HSE06 predicts that CaYIr2 (P4/mmm) (remark: without LO-TO splitting) has a top zone-centre optical mode of 275 cm^-1.
HSE06 predicts that CaGe2Ir2 (I4/mmm) has an enthalpy of formation of -0.53 eV/atom.
PET-OMAD-S (machine-learned potential) predicts that V3Ru (Pm-3n) has an enthalpy of formation of -0.27 eV/atom.
MS-B86bl gives CuNiSn (P4/nmm) (remark: doubtful: it includes the strain energy of another functional's geometry) an enthalpy of formation of -0.11 eV/atom.
PET-MAD-S 1.6 (machine-learned potential) gives Hg2Zn3S2Te3 (R3m) an elastic modulus C44 of 17.56 GPa, a polycrystalline Poisson's ratio ν (Hill average) of 0.326, a longitudinal wave speed c_L in a polycrystal of 3.439 km s⁻¹, a polycrystalline shear wave velocity of 1.749 km s⁻¹ and a θ_D from the mean sound velocity of 193.6 K.
PBEsol gives RbNa2P (R-3m) a minimum optical phonon frequency ω_min at the Γ point (imaginary modes negative) of 49.39 cm^-1.
PBEsol predicts that monoclinic tungsten diphosphide has an average DOS within approximately ±0.2 eV of the Fermi level of 0.275 states/eV per atom.
HSE06 gives MgLa2Ga3 (P4/mmm) (remark: without LO-TO splitting) a top zone-centre optical mode of 213 cm^-1.
HSE06 gives PbB2ZrS3O3 (P1) a theoretical bandgap energy of 3.36 eV.
MACE-MPA-0 (machine-learned potential) predicts that Na2InSbIBr5 (P1) has an enthalpy of formation of -1.11 eV/atom.
LDA predicts that gold monoiodide (C2/m) has a theoretical bandgap energy of 1.01 eV.
BEEF-vdW gives Sn3C (R-3m) a cell volume per atom of 22.2 Å³/atom.
DD-RSH-CAM gives BaMnSO (P21/m) a maximum local spin moment of 4.101 μ_B.
mBEEF predicts that Cd2Zr3O8 (C2/m) has a theoretical bandgap energy of 3.87 eV.
MS-B86bl gives Ta2W2Mo (C2/m) a cell volume per atom of 16.4 Å³/atom.
HSE06 predicts that titanium monocarbide (P-6m2) (remark: without LO-TO splitting) has a top zone-centre optical mode of 413 cm^-1.
PBEsol gives anatase TiO2 (I41/amd) (+1.6% uniaxial strain along [001], other dimensions held) a minimum optical phonon frequency ω_min at the Γ point (imaginary modes negative) of 128.7 cm^-1.
r²SCAN predicts that V3Pd2 (I4/mmm) has an average DOS within approximately ±0.4 eV of the Fermi level of 0.852 states/eV per atom and a Γ-point frequency of the computational cell's topmost phonon branch of 329.2 cm^-1.
PET-OMAD-S (machine-learned potential) gives Cu2HgSnSe2Te2 (Fmm2) a Voigt–Reuss–Hill shear modulus of 18.00 GPa, a VRH Young's modulus of 48.57 GPa, a polycrystalline Poisson's ratio ν (Hill average) of 0.349, a longitudinal wave speed c_L in a polycrystal of 3.415 km s⁻¹, a polycrystalline shear wave velocity of 1.644 km s⁻¹ and a θ_D from the mean sound velocity of 183.9 K.
HSE06 gives CuGeTe (Pmn21) a cell volume per atom of 21.4 Å³/atom.
AM05 predicts that ordered Mg0.4Hg0.2Zn0.4Se (R3m) has a cell volume per atom of 25.3 Å³/atom.
r²SCAN gives α-vanadia (Pmmn) (+4.5% strain applied along the [010] axis) an a of 3.476 Å, a lattice parameter b of 12.04 Å, a theoretical density of 3.414 g/cc, a nearest-neighbor distance averaged over all atoms of 1.686 Å, a longest center-to-vertex distance in the V coordination polyhedron of 2.124 Å and a mean transverse normal strain of -2.573 %. Experimentally, V2O5 (alpha, orthorhombic layered, Pmmn) has a = 11.512, b = 4.371, c = 3.564 Å (Pmnm setting, X-ray diffraction, on the paper's own axes). Experimentally, unstrained V2O5 (Pmmn) has a density of 3.36 g/cm³ (293 K).
PBEsol predicts that ZnSiN2 (P3m1) has a bulk modulus B_0 of 185 GPa.
HSE06 predicts that Mg2Y2LuIn (P-3m1) (biaxially strained by -1.5% in the (0001) plane) has an average DOS within approximately ±0.2 eV of the Fermi level of 0.555 states/eV per atom, a strain energy per atom of 5.280 meV per atom and an average of the two in-plane principal stresses (tension taken as positive) of -2.224 GPa.